Calculated properties

| compound | space group | case | method | remark | result | experiment |
|---|---|---|---|---|---|---|
| Pt2Al3 | P-3m1 | (0001) in-plane biaxial strain of -0.8% | MEAM (force field) | - | atomic volume 16.1 Å^3/atom | - |
| B1 scandium monoarsenide | - | (001) in-plane biaxial strain of +1% | DFT-LDA | - | frequency of the lowest Γ-point optical mode (negative values denote imaginary frequencies) 243.5 1/cm | - |
| Sn3ZnO4 | Pmm2 | (001) in-plane biaxial strain of +1% | r²SCAN+rVV10 | - | calculated min. direct gap 1.979 eV | - |
| BN | F-43m | - | HSE06 hybrid DFT | - | calculated min. direct gap 10.56 eV | BN (hexagonal (layered), P63/mmc): smallest direct gap 6.42 eV (film, 300 K, photocurrent excitation spectroscopy) |
| CdSnSTe | R3m | - | TPSS | - | ΔEf -0.35 eV atom⁻¹ | - |
| Ni2CuZn3 | P4/mmm | (110) in-plane biaxial strain of -2% | DFT (PBEsol) | - | density of states N(E) averaged over approximately EF ± 0.2 eV 0.358 states/eV per atom; E_strained − E_unstrained 8.092 meV/atom; mean in-plane stress (negative in compression) -5.558 GPa | - |
| wurtzite AlAs | P63mc | - | PET-OMAD-S (machine-learned potential) | - | C44 29.51 GPa | - |
| YHfZr2 | P3m1 | - | r2SCAN meta-GGA | doubtful: it includes the strain energy of another functional's geometry | ΔEf 0.08 eV atom⁻¹ | - |
| BaSrSb4O12 | P2/m | (001) in-plane biaxial strain of -2.25% | MACE-MPA-0 (machine-learned potential) | - | E_strained − E_unstrained 13.68 meV/atom; mean in-plane stress (negative in compression) -6.249 GPa | - |
| MnFePtNi | Pmmm | - | revPBE | not the ground state | magnetic moment 1.57 μB per atom | - |
| ordered Cd0.75Mg0.25Se | Cmmm | - | DFT (PBEsol) | - | atomic volume 21.9 Å^3/atom | - |
| EuCo2Al9 | P6/mmm | - | DFT (PBE) | - | density of states N(E) averaged over approximately EF ± 0.4 eV 0.491 states/eV per atom; spin polarization P close to the Fermi level 55.77 %; largest local spin magnetic moment μ_spin 6.593 μB | - |
| defect chalcopyrite CdGa2Te4 | I-4 | - | r2SCAN meta-GGA | - | calculated band gap 1.47 eV | - |
| ordered In0.5Sc0.5N | P4/mmm | - | SCAN | without LO-TO splitting | highest Γ-point phonon frequency 538 1/cm | - |
| anatase (titanium(IV) oxide) | - | (100) in-plane biaxial strain of +0.8% | GFN1-xTB (tight binding) | - | atomic volume 10.2 Å^3/atom | unstrained TiO2 (I41/amd): volume 11.36 Å³/atom (diffraction) |
| Sr2PbZrO6 | Fm-3m | - | r2SCAN meta-GGA | without LO-TO splitting | highest Γ-point phonon frequency 808 1/cm | - |
| Sc2BN3 | P-3m1 | - | DFT (PBEsol) | without LO-TO splitting | highest Γ-point phonon frequency 744 1/cm | - |
| K3HI2 | P4/mmm | - | PBE+D3 | - | electron band mass 0.45 m₀ | - |
| ordered AlP0.5As0.5 | P3m1 | (0001) in-plane biaxial strain of +2.4% | DFT (PBE) | - | atomic volume 23.0 Å^3/atom | - |
| HfSi2N4 | R3m | - | PET-MAD-S 1.6 (machine-learned potential) | - | atomic volume 10.1 Å^3/atom | - |
| PdAu | R-3m | (0001) in-plane biaxial strain of +2.25% | r2SCAN meta-GGA | - | density of states N(E) averaged over approximately EF ± 0.2 eV 0.585 states/eV per atom; Fermi-surface average of vF 5.215 10⁵ m/s | - |
| Li4TaBiV2O12 | R3 | +2.4% biaxial strain in the (0001) plane | DFT (PBEsol) | - | atomic volume 10.5 Å^3/atom | - |
| CoPtAgAl | F-43m | on the lattice of RuPtAgAl | DFT (PBEsol) | - | frequency of the lowest Γ-point optical mode (negative values denote imaginary frequencies) 119.2 1/cm | - |
| C | Fd-3m | -3% biaxial strain in the (001) plane | PBE+D3 | - | electron band mass 0.40 m₀ | unstrained C (diamond, Fd-3m): electron mass 0.386 m_e (single crystal, conductivity, time-resolved cyclotron resonance) |
| ordered Sn0.5Ge1.5Pb | I-4m2 | - | DFT (PBE) | - | frequency of the lowest Γ-point optical mode (negative values denote imaginary frequencies) 31.14 1/cm | - |
| HfTaC2 | P4/mmm | - | r2SCAN meta-GGA | without LO-TO splitting | highest Γ-point phonon frequency 635 1/cm | - |
| ZrWTe8 | P422 | ε_[110] = +1.6%, uniaxial | DFT (PBEsol) | - | density of states N(E) averaged over approximately EF ± 0.2 eV 0.290 states/eV per atom; E_strained − E_unstrained 1.559 meV/atom; uniaxial normal stress (compression negative) 1.074 GPa | - |
| KMgBi | P4/nmm | - | SevenNet-0 (machine-learned potential) | - | atomic volume 35.3 Å^3/atom | - |
| Ba2AgO6I | Fm-3m | at 3 GPa | r2SCAN meta-GGA | - | calculated band gap 0.17 eV | - |
| Cu2InScO4 | P-3m1 | - | DFT-LDA | doubtful | harmonic average of the effective mass of holes over crystal directions 1.087 m₀ | - |
| Li4Fe3NiO8 | R-3m | - | WC | doubtful | density of states N(E) averaged over approximately EF ± 0.4 eV 0.627 states/eV per atom; spin polarization P close to the Fermi level -62.53 % | - |
| YInSiMoS8 | I-4m2 | - | DFT (PBEsol) | - | calculated band gap 0.00 eV | - |